{"compound": "ordered Ga0.875Al0.125P0.375As0.625", "space_group": "Cm, #8", "system": "(001) biaxial strain, ε = +1.6%", "method": "GFN1-xTB (tight binding)", "atomic volume [Å³/atom]": 23.5}
{"compound": "ordered Mg0.5Zn0.5O", "space_group": "Cm, #8", "method": "r²SCAN", "atomic volume [Å³/atom]": 11.8}
{"compound": "VWN2", "space_group": "Amm2, #38", "system": "+1.5% uniaxial deformation along [001]", "method": "PET-MAD-S 1.6 (machine-learned potential)", "atomic volume [Å³/atom]": 9.5}
{"compound": "Zr4AlPb", "space_group": "P-6m2, #187", "method": "PBE", "atomic volume [Å³/atom]": 22.2}
{"compound": "RuNi", "space_group": "C2/m", "method": "PET-OMat-S (machine-learned potential)", "atomic volume [Å³/atom]": 12.4}
{"compound": "indium", "space_group": "Im-3m, #229", "system": "+2% uniaxial deformation along [111]", "method": "BLYP", "atomic volume [Å³/atom]": 31.4, "measured": "unstrained In (I4/mmm): volume 25.49 Å³/atom (diffraction)"}
{"compound": "rhombohedral barium titanate", "space_group": "R3m, #160", "system": "(0001) biaxial strain, ε = -1%", "method": "rigid-ion Morse (force field)", "remark": "doubtful", "atomic volume [Å³/atom]": 12.6, "measured": "unstrained BaTiO3 (R3m): volume 12.84 Å³/atom (diffraction)"}
{"compound": "FePd9", "space_group": "P-6m2", "method": "PBE", "atomic volume [Å³/atom]": 15.1}
{"compound": "TiTaWCo9", "space_group": "P3m1, #156", "system": "-1.2% uniaxial deformation along [0001]", "method": "PET-OMat-S (machine-learned potential)", "atomic volume [Å³/atom]": 11.6}
{"compound": "ordered In0.5Ga0.25Al0.25P", "space_group": "P3m1, #156", "system": "P3m1 chemical order, 40% hetero-pairs", "method": "PET-OMAD-S (machine-learned potential)", "atomic volume [Å³/atom]": 22.8}
{"compound": "LaNi3", "space_group": "R-3m, #166", "system": "-1% uniaxial deformation along [1-100]", "method": "PBEsol", "atomic volume [Å³/atom]": 14.6, "measured": "unstrained LaNi3 (R-3m): volume 15.56 Å³/atom (diffraction)"}
{"compound": "ordered SrTi0.5Zr0.5O3", "space_group": "P4/mmm, #123", "system": "4 GPa", "method": "PET-MAD-S 1.6 (machine-learned potential)", "atomic volume [Å³/atom]": 12.8}
{"compound": "Ni4AlAs3", "space_group": "P-6m2, #187", "system": "-1.5% uniaxial deformation along [0001]", "method": "PBEsol", "atomic volume [Å³/atom]": 13.7}
{"compound": "selenium", "space_group": "P3_121, #152", "system": "(0001) biaxial strain, ε = +2%", "method": "PBE+D3(BJ)", "atomic volume [Å³/atom]": 25.1, "measured": "unstrained Se (P3221): volume 27.10 Å³/atom (diffraction)"}
{"compound": "RuPd2Ni3Si3", "space_group": "Amm2, #38", "method": "PBEsol", "atomic volume [Å³/atom]": 12.2}
{"compound": "MnP-type NiSi", "space_group": "Pnma", "system": "-1% biaxial strain in the (001) plane", "method": "PBEsol", "atomic volume [Å³/atom]": 11.7, "measured": "unstrained NiSi (Pnma): volume 12.09 Å³/atom (diffraction)"}